K₂Mn₂O₃ [P2₁/c, No. 14] was studied in PET-OMat-S (machine-learned potential), where its volume equals 17.1 Å3/atom.

Within CHGNet 0.3.0 (machine-learned potential), Bi2RuFeO6 [P4/mmm] is found to have a volume of 12.6 Å3/atom.

Within BLYP, Cu₆InSn [P4/mmm, No. 123] is found to have a volume of 15.6 Å3/atom.

Within r²SCAN+rVV10, Zn₃Bi₂S₂Cl₈ [C2/m, No. 12] is found to have a volume of 23.6 Å3/atom.

Measurements on HfN (Fm-3m) find a volume of 11.53 Å³/atom (diffraction). zinc-blende hafnium nitride was studied in PW91, where its volume equals 14.8 Å3/atom.

Within PET-OMat-S (machine-learned potential), InGa₂N₃ [C222₁, No. 20] is found to have a volume of 13.1 Å3/atom.

As measured, RuAl (Pm-3m) has a volume of 13.39 Å³/atom (diffraction). Within DFT (PBE), B2 ruthenium aluminide is found to have a volume of 13.5 Å3/atom.

ordered AsSbSe₀.₅S₀.₅Te₂ [Imm2, No. 44] was studied in PET-OMat-S (machine-learned potential), where its volume equals 27.8 Å3/atom.